{"formula": "CdCl₂ (cadmium chloride)", "sg": "R-3m", "case": "+0.75% uniaxial strain along [1-100]", "xc": "PBE+D3(BJ)", "total energy per atom referenced to zero strain [meV/atom]": 0.125, "uniaxial stress (tension positive) [GPa]": 0.323}
{"formula": "C15 HfW₂", "xc": "PBEsol", "cell volume per atom [Å³/atom]": 17.9, "expt.": "volume = 18.08 Å³/atom (diffraction)"}
{"formula": "K₂TaSbO₆", "sg": "P4/mmm", "case": "+1% uniaxial strain along [110]", "xc": "PBEsol", "cell volume per atom [Å³/atom]": 12.7}
{"formula": "Cd₃CS", "sg": "Pmmm", "xc": "SevenNet-l3i5 (machine-learned potential)", "lowest Γ-point phonon frequency excluding acoustic modes (imaginary reported as negative) [cm-1]": -57.73}